WC run on In5Al3P7Sb (Pm, #6), neutral In(P) center (site 7 of 7), 32-atom supercell, referenced to the pure elements (remark: doubtful: it includes the strain energy of another functional's geometry) finished: formation energy = 2.3 eV
AM05 run on HfTiPd2Cu2Al2 (P-4m2, #115) finished: density of states within about 0.4 eV of the Fermi energy = 0.440 states/eV per atom
MACE-MPA-0 (machine-learned potential) run on Ba2Nb2O7 (C2/m, #12) finished: formation energy per atom = -3.0 eV per atom
r2SCAN run on La2Pt3PdSn2 (P3m1, #156), (11-20) surface plane, 4.6 Å thin film finished: electron work function = 3.2 eV
r2SCAN run on Nb6Al7 (R-3m), Hg substituting for Al (6-fold site), 1 in 28 finished: density of states within about 0.4 eV of the Fermi energy = 0.551 states/eV per atom
PET-OMat-S (machine-learned potential) run on ZrW2O8 (C2/m, #12) finished: mean atomic volume = 18 A^3/atom; vs measured: ZrW2O8 (P213): volume 17.44 Å³/atom (diffraction)
PBEsol run on LaY5As6 (C2/m, #12), (0 1 0) surface plane, 12.3 Å thin film finished: electron work function = 3.9 eV
OFR2 run on La2Ir5B4 (Fmmm) finished: density of states within about 0.4 eV of the Fermi energy = 0.272 states/eV per atom
r2SCAN run on BiGaO3 (Cm, #8), neutral v(Bi) center, 30-atom simulation cell finished: net μ_spin per cell = 1 μ_B, maximum local spin moment = 0.224 μ_B
PET-OMat-S (machine-learned potential) run on MnRhP (P-62m), Cl substituting for P (next to 3 Mn and 6 Rh), 1 in 9 finished: substitution energy E_sub = 3.4 eV
PBEsol run on Ni4Cu3Zn (I4/mmm, #139), (1 0 0) surface plane, 7.9 Å thin film (remark: doubtful) finished: density of states within about 0.2 eV of the Fermi energy = 1.493 states/eV per atom
PET-MAD-S 1.6 (machine-learned potential) run on PtAu (Cmmm, #65), (1 0 0) surface plane, 9.7 Å thin film finished: surface energy σ = 1.9 J m⁻²
HSE06 run on Al10Ge2O19 (Cmc21), P substituting for O (site 15 of 15), 1 in 38 finished: calculated largest spacing between adjacent energy levels near the Fermi level = 1.680 eV, maximum local spin moment = 0.401 μ_B
PBEsol run on Nb (Cccm, #66), (0 0 1) surface plane, 4.8 Å thin film finished: density of states within about 0.2 eV of the Fermi energy = 1.416 states/eV per atom
rVV10 run on TiMo3Se6Te2 (Imm2), Br substituting for Se (next to 3 Mo), 1 in 12 finished: substitution energy E_sub = 0.1 eV
LDA run on Pb2SnS3 (Immm), (001) surface, 12.4 Å film (remark: doubtful: it includes the strain energy of another functional's geometry) finished: surface energy σ = 0.5 J m⁻²
HISS run on CoCrAs2 (Pmn2_1, #31), (1 0 0) surface plane, 10.4 Å thin film finished: density of states within about 0.2 eV of the Fermi energy = 0.234 states/eV per atom, electron spin polarization in an energy window around EF = 19.18 %, maximum local spin moment = 3.601 μ_B
MS0 run on ScHfP2 (R-3m, #166), (10-10) surface plane, 5.3 Å thin film finished: density of states within about 0.2 eV of the Fermi energy = 0.691 states/eV per atom
GW (G0W0 from r2SCAN) run on ordered BaSe0.25Te0.75 (Pmmm, #47) finished: calculated largest spacing between adjacent energy levels near the Fermi level = 2.656 eV, calculated electronic gap between occupied and empty levels = 2.656 eV
LDA run on TaIr3Al2 (P4/mmm), neutral Ir vacancy (13-fold site), 24-atom cell finished: density of states within about 0.4 eV of the Fermi energy = 0.348 states/eV per atom
PET-OMat-S (machine-learned potential) run on Nb3Mo2Ru (Cmmm, #65) finished: lowest Γ-point phonon frequency excluding acoustic modes (imaginary reported as negative) = 124.6 cm⁻¹
OFR2 run on Zr3AlC2 MAX phase (P6_3/mmc, #194) finished: density of states within about 0.4 eV of the Fermi energy = 0.296 states/eV per atom
HSE06 run on TiNi2 (P6_3/mmc, #194), Al(Ni) center (site 1 of 2), on 1 of 24 sublattice sites finished: substitution energy E_sub = -1.4 eV
HSE06 run on Rb2PbO3 (Pnma) finished: formation energy per atom = -1.1 eV per atom